[HSE] CdZn2In2O6 [R3m], -3% biaxial strain in the (11-20) plane: computed E_g = 2.09 eV
[HSE] HfGaZn [Imma], on the lattice of HfGaAl: computed E_g = 0.00 eV
[r²SCAN] BeHg3Te4 [P-43m, no. 215]: computed E_g = 0.47 eV
[HSE] ScSnO2 [R-3m, no. 166]: computed E_g = 0.00 eV
[HSE06+D3(BJ)] Pd3TeSe5 [P3m1, no. 156]: computed E_g = 0.00 eV
[r²SCAN+rVV10] trigonal Se [P3121, no. 152]: computed E_g = 1.05 eV; vs measured: band gap = 1.8 eV (grey (trigonal))
[DFT-LDA] Cs2SnBrCl3I2 [Fmm2, no. 42]: computed E_g = 0.57 eV
[WC] Mg2CdZnO4 [P-4m2, no. 115], 8 GPa: computed E_g = 1.39 eV
[HSE] MgZnO2 [P-4m2, no. 115], (001) plane strained biaxially by -4.5%, remaining dimensions unchanged: computed E_g = 3.67 eV; vs measured: MgZnO2 (alloy, P63mc): band gap = 4.5 eV (film)
[HSE] TiNb3C2P2 [P3m1, no. 156]: computed E_g = 0.00 eV
[DFT-LDA] K6Cd3O [C2/m, no. 12]: computed E_g = 0.00 eV
[HSE] Mn2STe [Pmn21, no. 31], 1.5 GPa: computed E_g = 1.19 eV
[BEEF-vdW] MoVS2Se2 [P3m1, no. 156]: computed E_g = 0.00 eV
[HSE] Rb2AuI [R3m, no. 160]: computed E_g = 3.32 eV
[HSE] BaIrPdO6 [P312, no. 149], -1.6% (0001) biaxial strain: computed E_g = 1.55 eV
[HSEsol] Hg2GeTe4 [I-4]: computed E_g = 0.79 eV; vs measured: band gap = 0.4 eV (polycrystal, Goldsmid-Sharp estimate from the measured Seebeck maximum)
[DFT-LDA] InBiTa2O8 [P-1, no. 2]: computed E_g = 3.04 eV
[DD-r²SCANH] GeBiTe2Se [C2, no. 5], +1% (001) biaxial strain: computed E_g = 0.75 eV
[SOGGA] Ag2GeMoN4 [I-4, no. 82]: computed E_g = 0.26 eV
[HSE] SrMg2SbBi [P3m1]: computed E_g = 1.39 eV
[DFT-LDA] WMoSe4 [P-6m2]: computed E_g = 0.90 eV; vs measured: Mo0.5W0.5Se2 (monolayer, P63/mmc): optical gap = 1.65 eV (monolayer, 12 K, photoluminescence)
[HSE] Ga4PAsSb2 [P3m1, no. 156]: computed E_g = 0.17 eV
[HSE] Sc4AsSe3 [Cmmm], +1% biaxial strain in the (001) plane: computed E_g = 0.00 eV
[r²SCANh] HfSn2S5Se [Cm, no. 8], ε = -4.5% along [001], all other strain components zero: computed E_g = 1.52 eV